Calculated properties

DD-RSH-CAM with spin-orbit coupling predicts that K2NiF4-type ZrBa₂O₄ has a calculated bandgap energy of 5.9 eV.
HSE06 predicts that Sn₃SrSe₄ [#166] has a calculated bandgap energy of 0.5 eV.
PBEsol gives Pt₄Pd [#71] a calculated bandgap energy of 0.0 eV.
r²SCAN gives ZnTi3N2 [P63/mmc] a calculated bandgap energy of 0.0 eV.
r2SCAN+rVV10 predicts that Sc₄Te₄Se [#87] has a calculated bandgap energy of 0.0 eV.
Experiment gives WZn3N4 (Pmn21) a band gap of 4.0 eV (powder, diffuse reflectance). r2SCAN+rVV10 predicts that WZn₃N₄ [#31] has a calculated bandgap energy of 3.0 eV.
DD-RSH-CAM predicts that GaDy₃O₆ [#36] (remark: 4f levels left out) has a calculated bandgap energy of 6.7 eV.
r²SCAN predicts that InZr₂Sc [#139] has a calculated bandgap energy of 0.0 eV.
HSE06 gives neodymium carbodiimide (Nd₂(CN₂)₃) [#12] (remark: 4f levels left out) a calculated bandgap energy of 3.6 eV.
r2SCAN+U predicts that CrVP₄O₁₄ [#1] has a calculated bandgap energy of 0.5 eV.
HSE06 gives AlIn₃N₄ [#8] a calculated bandgap energy of 1.4 eV.
DD-r2SCANH gives BiTbSe₃ [#160] (remark: 4f levels left out) a calculated bandgap energy of 1.9 eV.